First-principles data

| crystal | space group | functional | formation energy per atom [eV/atom] | observed |
|---|---|---|---|---|
| Mn-Co-Ga compound MnCo5Ga2 | R-3m | r²SCAN | -0.20 | - |
| YbAu2In4 | P21/m | r2SCAN+rVV10 | -0.49 | - |
| lithium strontium antimonide (LiSrSb) | Pnma | r²SCAN | -1.14 | - |
| Zr2CBi | P63/mmc | r²SCAN | -0.76 | - |
| SiTa3Te6 | Pnma | r2SCAN+rVV10 | -0.45 | - |
| sodium tin antimonide (Na8SnSb4) | Fd-3m | r2SCAN+rVV10 | -0.51 | - |
| ordered Sr0.9375Ca0.0625Sc2O4 | Fmm2 | r²SCAN | -3.62 | - |
| Zr3Co | P-3m1 | r²SCAN | 0.15 | - |
| potassium uranate | I4/mmm | r²SCAN | -2.85 | formation enthalpy -2.8447 eV/atom (298 K) |
| CuAlTeSe | I212121 | HSE06 | -0.64 | - |
| CsLaCdSe3 | Cmcm | r2SCAN+rVV10 | -1.65 | - |
| ordered CsSe0.5S0.5 | Imm2 | r2SCAN+rVV10 | -1.13 | - |
| La-Pd-Ga compound La2Pd3Ga2 | Cmcm | r²SCAN | -0.87 | - |
| Ag8Zn3CoSc4F28 | P-1 | r²SCAN | -2.65 | - |
| Mn-Co-Ga compound MnCo2Ga4 | P4/mmm | r²SCAN | -0.19 | - |
| Ni3Sn-type lanthanum trialuminide | P63/mmc | r²SCAN | -0.48 | formation enthalpy -176 kJ/mol, or -0.456 eV/atom (powder, direct calorimetry) |